Formula; Symmetry; Case; Method; Remark; Result; expt.
Cd4Pt3; C2/m; biaxially strained by -0.5% in the (001) plane; DFT-PBE; -; "unit cell dimension a 12.49 angstrom; unit cell dimension b 4.450 angstrom; lattice parameter c 5.587 angstrom; ρ 11.71 g cm⁻³; mean nearest-neighbour (NN) spacing 2.744 angstrom; minimum first-shell coordination distance d_min of Pt 2.716 angstrom"; -
Ba6PbSnO2; P4/mmm; -; DFT (LDA); -; atomic volume 31.1 Å³/atom; -
beta-H2CoO2; -; -; LDA+U; -; net spin moment 0.60 μB per atom; -
AlGaIn2As3P; Cm; biaxially strained by +1.2% in the (001) plane; PBE0@PBE; -; computed minimum direct band gap 1.805 eV; -
ReMoW2S8; P3m1; under uniaxial strain of +1.2% in the [11-20] direction; PBE+D3(BJ); -; "D(E) averaged from about 0.4 eV below to about 0.4 eV above E_F 0.253 states/eV per atom; E_strained − E_unstrained 1.381 meV per atom; uniaxial stress σ (positive in tension) 2.060 GPa"; -
Ni2Pt3CoFe2; Cmmm; -; DFT-r2SCAN; -; "D(E) averaged from about 0.2 eV below to about 0.2 eV above E_F 0.399 states/eV per atom; near-E_F spin polarization -35.17 %; largest atomic spin magnetic moment 3.293 μ_B"; -
Al2Ga2SbAs3; Fmm2; -; GW (G₀W₀@PBE); -; computed energy band gap 1.21 eV; -
Al2FeO4; Fd-3m; -; rSCAN; -; largest atomic spin magnetic moment 3.577 μ_B; -
PtH4; I4_1md; biaxially strained by -1% in the (001) plane; DFT-PBEsol; -; computed minimum direct band gap 2.760 eV; -
InTe; -; two-dimensional structure; DFT (LDA); -; computed minimum direct band gap 1.720 eV; -
Pd3PtSr2As4; Cm; biaxially strained by +1.2% in the (001) plane; DFT-PBE; -; computed energy band gap 0.00 eV; -
AlPdLi2; F-43m; -; DFT-PBEsol; -; atomic volume 13.7 Å³/atom; volume 13.72 Å³/atom (diffraction)
WTa; Cmmm; biaxially strained by -1.2% in the (001) plane; DFT-PBEsol; -; computed energy band gap 0.00 eV; -
Ga7InP5As3; Cm; under uniaxial strain of +1% in the [010] direction; DFT-PBE; -; "hole effective mass (harmonic mean over directions) 0.125 mₑ; E_strained − E_unstrained 0.727 meV per atom; uniaxial stress σ (positive in tension) 1.104 GPa"; -
orthorhombic ZnSiN2; Pna21; +1% biaxial strain in the (001) plane, other dimensions held; PBEsol+D3; -; electron effective mass 0.32 mₑ; -
ZnCdSSe; P3m1; biaxially strained by +1.2% in the (0001) plane; HSE06@PBE; -; computed energy band gap 2.00 eV; Cd0.5Zn0.5S0.5Se0.5 (wurtzite, P63mc): band gap 2.43 eV (film, 300 K, optical transmission)
ScLuAl2O6; Pmma; -; DFT-PBE; -; electron effective mass 1.60 mₑ; -
Zn2SnO3; P6_3mc; -; DFT-PBE; -; ΔH_f -1.22 eV per atom; -
CoIrRuTa; Pmmm; -; DFT (LDA); -; "D(E) averaged from about 0.2 eV below to about 0.2 eV above E_F 0.852 states/eV per atom; average electron speed at the Fermi level 4.008 10⁵ m/s"; -
Al2ScN3; P6_3mc; -; DFT-r2SCAN; -; atomic volume 11.7 Å³/atom; -
NbTaCu2O6; R32; -; DFT (LDA); -; "unit cell dimension a 5.114 angstrom; lattice parameter c 28.32 angstrom; ρ 7.720 g cm⁻³; mean nearest-neighbour (NN) spacing 1.944 angstrom"; -
Sn2GeP4; P2_1/m; -; LAK; -; computed energy band gap 0.00 eV; -
CuLaNCl; R3m; -; PBE+D3; -; atomic volume 23.2 Å³/atom; -
ZrHfO4; I-4m2; -; DFT-PBEsol; -; atomic volume 14.1 Å³/atom; -
CrCo3Si4; R3; -; DFT-r2SCAN; -; "D(E) averaged from about 0.2 eV below to about 0.2 eV above E_F 0.407 states/eV per atom; near-E_F spin polarization -40.42 %; largest atomic spin magnetic moment 1.072 μ_B"; -
Nb2SrLi2O7; Cmcm; -; DFT-PBEsol; -; hole effective mass (harmonic mean over directions) 2.451 mₑ; -
CrTiN2; R-3m; -; rSCAN; -; net spin moment 0.51 μB per atom; -
Sn2SeTe; -; sheet; DFT-PBE; -; CBM depth below vacuum 3.34 eV; -
cubic ZrBaO3; -; initial space group Amm2; GW (G₀W₀@PBE); -; computed minimum direct band gap 4.789 eV; smallest direct gap 5.3 eV (cubic perovskite, Γ-Γ)
α-Si3N4; P31c; -; PET-OMAD-S (machine-learned potential); -; elastic constant C44 113.5 GPa; -
CuK2F4; P2_1/c; -; DFT-PBE; -; atomic volume 17.5 Å³/atom; CuK2F4 (I4/mmm): volume 15.64 Å³/atom (diffraction)
GaInS2; I222; -; PET-MAD-S 1.6 (machine-learned potential); without LO-TO splitting; highest-frequency Γ mode without LO–TO splitting 360 cm⁻¹; -